According to G0W0 with the Bethe-Salpeter equation (from r2SCAN), KBC2O6 [C2] (remark: estimated for the indirect exciton, with the direct one at 6.27 eV) has a calculated optical gap by G0W0 and the Bethe-Salpeter equation of 5.76 eV.
According to the learned potential PET-OMATPES, at its own relaxed structure and not DFT's, beta-AgVO3 [C2/m] has a volume in a learned potential, at its own relaxed structure of 13.48 Å³ per atom, a formation energy in a learned potential, at its own relaxed structures of -1.766 eV per atom and an energy above rivals in a learned potential, at its own relaxed structures of 34 meV per atom. When AgVO3 (C2/c) is measured, the volume is 14.08 Å³/atom (diffraction).
At the r2SCAN level, NiTh4N4 [P4/nmm] shows a magnetic moment of 0.0 μB per atom.
At the r2SCAN level, Na2CN2 [C2/m] shows a shear modulus of 24 GPa and a Young's modulus of 62 GPa.
At the r2SCAN level, Co2Ni4Si3 [Amm2] shows a formation energy of -0.4 eV per atom.
According to r2SCAN, MgPd6Ga8 [R-3] has a magnetic moment of 0.0 μB per atom.
According to r2SCAN, Y5B2 [P-3m1] (remark: the magnetic order is undecided) has a magnetic moment of 0.3 μB per atom.
At the r2SCAN level, GaTa3N6 [P21/m] shows a density of 10.80 g/cm³, an energy above competing phases of 94 meV/atom and a cohesive energy of 6.60 eV/atom.